| crystal | space group | system | method | remark | result | experiment |
|---|---|---|---|---|---|---|
| copper antimonide Cu3Sb | Pm-3m | - | revTPSS | - | volume per atom 14.1 A^3/atom | - |
| CdAuSn | F-43m | - | r2SCAN | - | optical reflectance for 589 nm light 58.32 %; real refractive index (589 nm) 4.007; imaginary refractive index (589 nm) 3.659; real refractive index (193 nm) 0.723; imaginary refractive index (193 nm) 1.618 | - |
| Ca2ReO4 | I4/mmm | - | TASK | - | density of states within about 0.2 eV of the Fermi energy 0.249 states/eV per atom | - |
| Hg2STe | P1 | +1.2% uniaxial strain along [100] | PBEsol | - | cell length a 4.448 Å; unit-cell edge length b 7.462 Å; lattice constant c 10.57 Å; density ρ 8.638 g cm⁻³; average nearest-neighbor distance 2.540 Å; smallest first-neighbour distance of mercury 2.417 Å | - |
| Ru4NiAl5 | C2/m | +3% uniaxial strain along [010], other dimensions held | PBEsol | - | density of states within about 0.2 eV of the Fermi energy 0.555 states/eV per atom; strain energy per atom 12.59 meV atom⁻¹; uniaxial stress (tension positive) 10.09 GPa | - |
| mercury lead tin sulfide Hg2Pb3SnS6 | P3m1 | - | N12-SX | - | calculated E_g^dir 0.893 eV | - |
| Ta7NbAu4 | I4mm | - | HSE06 | - | volume per atom 17.7 A^3/atom | - |
| ZrMnNi6 | P4/mmm | - | r2SCAN | - | transverse sound velocity v_t of the polycrystalline aggregate 3.199 km s⁻¹; Debye temperature (elastic) 463.6 K | - |
| cristobalite-like GeSe2 | I-42d | - | PBEsol | without LO-TO splitting | ω_max(Γ) 290 cm-1 | - |
| Al3GaP4S12Se4 | P1 | +0.5% biaxial strain in the (001) plane | r2SCAN | - | cell length a 8.067 Å; unit-cell edge length b 8.892 Å; lattice constant c 9.912 Å; density ρ 2.825 g cm⁻³; average nearest-neighbor distance 2.116 Å; smallest first-neighbour distance of aluminum 2.273 Å | - |
| V8Ge | I4/mmm | - | r2SCAN | - | density of states within about 0.2 eV of the Fermi energy 1.218 states/eV per atom | - |
| RbKSc2P2O | I4mm | - | HSE06 | - | calculated VBM–CBM gap 0.70 eV | - |
| CdPSSc | R3m | - | SCAN | - | effective mass of electrons 0.27 m_0 | - |
| AsBi3S3 | P21/m | - | HSE06 | - | volume per atom 28.3 A^3/atom | - |
| Ba-Mg-La-Fe compound BaMg2LaFe | P4/mmm | +2% biaxial strain in the (001) plane | HSE06 | - | calculated VBM–CBM gap 0.00 eV | - |
| GaAlSTeSe | P1 | -0.5% biaxial strain in the (100) plane | r2SCAN | - | maximum distance from Ga to its first-shell neighbors 2.654 Å; strain perpendicular to the (100) plane 0.177 % | - |
| vanadium oxide V2O | P-3m1 | - | LAK | - | density of states within about 0.2 eV of the Fermi energy 0.684 states/eV per atom; mean Fermi velocity ⟨v_F⟩ 2.505 10⁵ m/s | - |
| gadolinium indium sulfide GdInS2 | R-3m | - | r2SCAN | - | maximum local spin moment 6.768 μ_B | - |
| antiperovskite Ba3SnO | Pm-3m | +2.4% biaxial strain in the (110) plane | PBE0-1/3 | - | volume per atom 33.9 A^3/atom | unstrained Ba3SnO (Pm-3m): volume 32.34 Å³/atom (diffraction) |
| La-Au-Cd compound LaAu4Cd3 | P4/mmm | on the lattice of LaAu4Al3 | MS-B86bl | - | calculated VBM–CBM gap 0.00 eV | - |
| AgInSe2 | R-3m | - | HISS | - | elastic constant C11 114.4 GPa; elastic constant C12 48.04 GPa; elastic constant C13 43.93 GPa; elastic constant C33 92.89 GPa; elastic constant C44 -5.79 GPa | - |
| O5PV | P4/nmm | - | DD-RSH-CAM | - | calculated E_g^dir 5.098 eV; median of the optical transition energies 10.09 eV | - |
| C2N2Te3 | Pnma | - | rVV10 | - | volume per atom 25.5 A^3/atom | - |
| C10H7Sb3 | P-1 | - | rVV10 | - | volume per atom 15.0 A^3/atom | - |
| Sr-Pt-Au-Ga compound Sr2PtAuGa12 | I4/mmm | - | PBEsol | - | density of states within about 0.4 eV of the Fermi energy 0.281 states/eV per atom | - |
| Ni-Al-Ag-Cu compound Ni12AlAgCu2 | P-1 | -1.5% biaxial strain in the (010) plane | EAM (force field) | - | strain energy per atom 3.385 meV atom⁻¹; average in-plane normal stress (+ tensile, − compressive) -3.172 GPa | - |
| tantalum niobium nitride TaNbN2 | Imm2 | +1.6% biaxial strain in the (001) plane | r2SCAN | - | cell length a 2.994 Å; unit-cell edge length b 5.858 Å; lattice constant c 5.060 Å; density ρ 11.30 g cm⁻³; average nearest-neighbor distance 2.234 Å; smallest first-neighbour distance of nitrogen 2.233 Å | - |
| Ta-Rh-Co-Cu compound TaRhCoCu | F-43m | - | PBEsol+DMFT | - | calculated VBM–CBM gap 0.00 eV | - |
| rubidium protactinium fluoride RbPaF6 | Cmme | - | r2SCAN+D3(BJ) | - | ΔH_f -3.78 eV atom⁻¹ | - |
| hexagonal SrNiO3 | P63/mmc | at 6 GPa | TASK | - | effective mass of electrons 1.50 m_0 | - |
| cesium uranium gold telluride CsUAuTe3 | Cmcm | - | PBEsol | - | density ρ 7.761 g cm⁻³; average nearest-neighbor distance 2.953 Å; cell length a 4.319 Å; unit-cell edge length b 16.91 Å; lattice constant c 11.14 Å; mean distance between the Te site and its first-shell neighbors 2.917 Å | - |
| C6H28N6S6Ge2 | P-1 | - | PBEsol+D3 | doubtful: it includes the strain energy of another functional's geometry | ΔH_f -0.36 eV atom⁻¹ | - |